cubic Laves phase HfZn<sub>2</sub> by PBEsol (remark: doubtful) → mean density of states in a window of roughly ±0.4 eV centred on E<sub>F</sub> 0.893 states/eV per atom
NbMoTaVS<sub>8</sub> (Pmmm, orthorhombic) by PBE → heat of formation -0.73 eV atom⁻¹
Zr<sub>2</sub>SiGe(010) (P2<sub>1</sub>/m, monoclinic), 7.7-Å-thick slab by PBEsol → work function φ 3.60 eV
CuPt-ordered InGaP2 (R3m), (11-20) surface, 4.0 Å film by PET-MAD-S 1.6 (machine-learned potential) → surface formation energy 0.60 J/m²
ZrPtSe<sub>2</sub>Te<sub>2</sub> (Pm, monoclinic) by PET-OMat-S (machine-learned potential) (remark: doubtful: it includes the strain energy of another functional's geometry) → heat of formation -0.70 eV atom⁻¹
In<sub>3</sub>Al<sub>3</sub>SbP<sub>5</sub> (Cm, monoclinic) by PET-OMat-S+D3(BJ) (machine-learned potential) → average volume per atom 24.1 Å³/atom
Fe<sub>2</sub>Ni<sub>3</sub>, (100)-oriented film, ≈7-Å-thick layer, film plane {211} in the underlying cubic frame, outermost Fe exchanged for Pt by PBE → mean density of states in a window of roughly ±0.2 eV centred on E<sub>F</sub> 1.102 states/eV per atom, spin polarization around the Fermi energy -56.42 %, highest spin magnetic moment among all atomic sites 2.703 μB
CaAl<sub>2</sub>Si<sub>2</sub> (P-3m1, trigonal) by PBE → a 4.158 Å, c-axis lattice parameter 7.083 Å, mass density 2.352 g cm⁻³, mean nearest-neighbour (NN) spacing 2.620 Å, shortest interatomic distance 2.515 Å; vs expt.: a = 4.137, c = 7.131 Å (trigonal CaAl2Si2-type, 298 K, single crystal X-ray diffraction)
trigonal Cd3SSeTe (P3m1), neutral tellurium antisite on the selenium site (site 2 of 2), 36-atom cell by LDA → computed HOMO-LUMO gap 0.000 eV
ilmenite-type zinc metagermanate, Al<sub>Ge</sub>, 1 of 8 replaced by PBE → a 5.038 Å, c-axis lattice parameter 13.99 Å, avg. dopant–NN distance (6 neighbors) 1.939 Å, volume change per atom -0.628 %
Sr<sub>2</sub>ZrRuO<sub>6</sub> (P4/mmm, tetragonal) by PBEsol → heat of formation -2.61 eV atom⁻¹
trigonal Te (P3121), (0001) surface, 13.9 Å film by PET-MAD-S 1.6 (machine-learned potential) → surface formation energy 0.50 J/m²
Mg<sub>2</sub>SnSiN<sub>4</sub> (Pc, monoclinic) by PBEsol → orientationally averaged electronic relative permittivity ε<sub>r</sub>,∞ 5.189, mean long-wavelength refractive index 2.278
PdNiInSb, (100)-oriented film, ~7 Å thick, indexed on the ordered crystal's axes, outermost In replaced by Ga by PBEsol → mean nearest-neighbour (NN) spacing 2.484 Å, thickness between the outermost atoms 5.753 Å, substituent–host NN distance in the slab 2.461 Å
Al3PN2 (Cmc21), (110) surface, 5.0 Å film by MACE-MPA-0 (machine-learned potential) → surface formation energy 1.17 J/m²
Sc<sub>2</sub>GaN<sub>3</sub>(10-10) (P-3m1, trigonal), 5.5-Å-thick slab by PBE → surface formation energy 1.80 J/m²
HfNiSi, (110)-oriented film, ~10 Å thick, indexed on the ordered crystal's axes, outermost Hf replaced by Sc by PBEsol → mean nearest-neighbour (NN) spacing 2.392 Å, thickness between the outermost atoms 8.231 Å, substituent–host NN distance in the slab 2.415 Å
thallium bismuth sulfide (R-3m, rhombohedral), +1.5% biaxial strain in the (0001) plane by PBE → a 4.219 Å, c-axis lattice parameter 22.00 Å; vs expt.: unstrained TlBiS2 (R-3m): a = 4.104, c = 21.93 Å (X-ray diffraction)
NaInSe<sub>2</sub>(11-20) (R-3m, rhombohedral), 4.0-Å-thick slab by PBEsol → ionization energy 5.64 eV
TiSi, (010) film, about 10 Å thick, with Zr for the outermost Ti by SCAN → work function φ 3.25 eV
Mg<sub>3</sub>Zn<sub>2</sub>CdO<sub>6</sub> (Pm, monoclinic) by BLYP → average volume per atom 13.3 Å³/atom
D022 niobium trialuminide, niobium-site vanadium, 1 of 9 replaced by PBEsol → a 3.815 Å, c-axis lattice parameter 8.534 Å, avg. dopant–NN distance (12 neighbors) 2.781 Å, volume change per atom -0.809 %
GeSi5 (P-1) by optB88-vdW → computed maximum bandgap in the neighbourhood of the Fermi energy 0.808 eV, computed HOMO-LUMO gap 0.808 eV
CoNiSi<sub>4</sub>(11-20) (R-3m, rhombohedral), 3.8-Å-thick slab by PBE (remark: doubtful: it includes the strain energy of another functional's geometry) → surface formation energy 1.47 J/m²
Pb<sub>5</sub>Sb(10-10) (R32, rhombohedral), 3.4-Å-thick slab by LDA (remark: doubtful) → mean density of states in a window of roughly ±0.2 eV centred on E<sub>F</sub> 0.504 states/eV per atom
WMoGe<sub>2</sub>Si<sub>2</sub> (C2/m, monoclinic) by PBEsol → a 8.639 Å, unit-cell edge length b 3.250 Å, c-axis lattice parameter 6.507 Å
YAgPb (P-62m, hexagonal) by PBE → average volume per atom 25.1 Å³/atom
InGa2Al2P5 (Pm) by TPSS (remark: doubtful) → electron effective mass m* 0.36 m0
Se<sub>2</sub>SiO<sub>6</sub> (P2<sub>1</sub>/c, monoclinic) by LDA (remark: doubtful) → electron effective mass m* 1.16 m0
Hf6In5 (P63/mmc) by r2SCAN (remark: doubtful: it includes the strain energy of another functional's geometry) → heat of formation -0.20 eV atom⁻¹
SnSi4Ge5 (Cm), neutral Ge interstitial, 30-atom cell by GFN1-xTB (tight binding) → computed maximum bandgap in the neighbourhood of the Fermi energy 0.404 eV, computed HOMO-LUMO gap 0.404 eV
Ba2FeNbO6 (P4/mmm), Pb substituting for Ba, 1 in 6 by r2SCAN+rVV10 (remark: not the ground state; doubtful: it includes the strain energy of another functional's geometry) → energy of substitution 4.26 eV